Simulation summary

With DFT-PBEsol, we obtain for Al3InGa2As2P4 in C2 an average electron effective mass of 0.35 m_e.

With DFT-HSE06, we obtain for Ga2AlN3 in Imm2 (under biaxial strain of +1% in the (001) plane) a calculated band gap of 3.73 eV. Experimentally, Ga2AlN3 (alloy, P63mc) has a band gap of 4.09 eV (film, photoluminescence peak).

With DFT-r2SCAN, we obtain for SrOs2O6 in P-31m (remark: doubtful) an E_f of -1.60 eV/atom.

Calculations on Si4Ge3Sn in Cm (-1% biaxial strain in the (001) plane) with PET-OMAD-S (machine-learned potential) yield an energy difference ΔE with respect to the unstrained lattice of 1.819 meV atom⁻¹ and a ⟨σ_∥⟩ (tension positive) of -1.230 GPa.

With DFT-r2SCAN, we obtain for rhombohedral lanthanum aluminate in R-3c (under biaxial strain of +2.4% in the (10-10) plane) (remark: without LO-TO splitting) a highest optical phonon frequency at Γ of 732 cm-1.

Calculations on CdNi2Ga in P4/mmm with DFT-PBEsol yield a Debye temperature derived from elastic moduli of 327.4 K.

Calculations on TiNbSiC in P63mc with PBEsol+DMFT yield a calculated band gap of 0.00 eV.

Calculations on MgAgNiAl in F-43m with DFT-r2SCAN yield an E_f of -0.21 eV/atom.

With PET-OMat-S (machine-learned potential), we obtain for AlBAs2 in P-4m2 a lowest optical phonon frequency at Γ (imaginary shown as negative) of 79.10 cm-1.

Calculations on RbAg2RhF6 in R-3 (+0.8% biaxial strain in the (11-20) plane) with DFT-r2SCAN yield a static ε_r of 6.1.

With LDA (VWN), we obtain for ordered Cu5Sn0.5Ge0.5 in C2/m (under 3 GPa pressure) a density of states within about 0.4 eV of the Fermi energy of 0.285 states/eV per atom.

With r²SCAN+SOC, we obtain for ZrMo3Ge2 in I4mm (remark: doubtful: it includes the strain energy of another functional's geometry) an E_f of -0.23 eV/atom.